Computed values

Crystal & Space group & Case & Theory & Remark & Formation energy [eV/atom] & experiment \\
\hline
mixed-valence perovskite CsAuCl3 & - & - & MACE-MPA-0 (machine-learned potential) & - & -1.17 & - \\
LaP3O9 & C222_1 & - & PBEsol+D3 & doubtful: it includes the strain energy of another functional's geometry & -2.56 & - \\
GeWTe3 & - & freestanding sheet & DFT (PBEsol) & - & 0.29 & - \\
Pb2CGe & R3m & - & DFT (PBEsol) & - & 1.03 & - \\
RhNiAl2 & P4/mmm & - & r²SCAN+rVV10 & doubtful: it includes the strain energy of another functional's geometry & -0.90 & - \\
AlInGa4N6 & Cm & - & DFT-LDA & doubtful: it includes the strain energy of another functional's geometry & -1.01 & - \\
rock-salt YO & - & - & SevenNet-0 (machine-learned potential) & - & -2.82 & - \\
SrLa2S2Se2 & Cc & - & DFT (PBEsol) & - & -2.15 & - \\
InAlCO & P3m1 & - & DFT (PBEsol) & - & -0.58 & - \\
Sb2Se2Te & R-3m & - & r²SCAN+rVV10 & doubtful: it includes the strain energy of another functional's geometry & -0.19 & - \\
tetragonal TlS & I4/mcm & - & vdW-DF & - & -0.39 & formation enthalpy -52.72 kJ/mol (298 K) \\
Ga2AlAs3 & I-4m2 & - & DFT (PBE) & - & -0.39 & - \\
HfSn2SiO8 & C2 & - & DFT (PBE) & - & -2.16 & - \\
SnPtSe4 & C2/m & - & DFT (PBEsol) & doubtful: it includes the strain energy of another functional's geometry & -0.38 & - \\
BiSc3Se2TeS3 & - & freestanding sheet & MACE-MPA-0 (machine-learned potential) & - & -1.34 & - \\
ScSbSeTe2 & R3m & freestanding sheet, layer count 1 & rVV10 & - & -0.60 & - \\
Zn4CdS3Se2 & Cm & - & DFT (PBE) & - & -0.74 & - \\
SbAsO5 & C2/c & - & DFT-LDA & doubtful: it includes the strain energy of another functional's geometry & -1.55 & - \\
Cs2PtC2 & P-3m1 & - & PET-OMat-S (machine-learned potential) & - & -0.15 & - \\
Hf2N2ClBr & R3m & freestanding sheet, layer count 1 & DFT (PBE) & doubtful: it includes the strain energy of another functional's geometry & -1.90 & - \\
MnNbAs2 & P-3m1 & - & DFT (PBEsol) & - & -0.45 & - \\
Bi4AsTe2Se2Br & Cm & - & PBE+D3 & doubtful: it includes the strain energy of another functional's geometry & -0.27 & - \\
SrCaGe & Pnma & - & AM05 & doubtful: it includes the strain energy of another functional's geometry & -0.58 & - \\
Co3RuSi8 & Pm-3m & - & DFT (PBE) & - & -0.40 & - \\
TaW2ZrSeS7 & Pm & - & DFT-LDA & doubtful: it includes the strain energy of another functional's geometry & -1.15 & - \\
Ni2GaBi & Pmn2_1 & - & DFT (PBE) & - & -0.10 & - \\
Li4Zn4AsP3 & P-43m & - & PET-OMat-S (machine-learned potential) & - & -0.55 & - \\
zinc-blende CdS & - & - & PBE+D3(BJ) & doubtful: it includes the strain energy of another functional's geometry & -0.67 & formation enthalpy -148 kJ/mol (give or take 0.022, at 298 K, by oxide melt solution calorimetry) \\
SnGeSe2 & R3m & - & DFT (PBE) & - & -0.32 & - \\
Cd2Zn2Te3Se & Fmm2 & - & DFT (PBE) & - & -0.49 & - \\
MnReSb8 & P1 & - & MACE-MPA-0 (machine-learned potential) & - & 0.13 & - \\
r-BN & - & freestanding sheet, layer count 1 & optB86b-vdW & doubtful: it includes the strain energy of another functional's geometry & -1.30 & - \\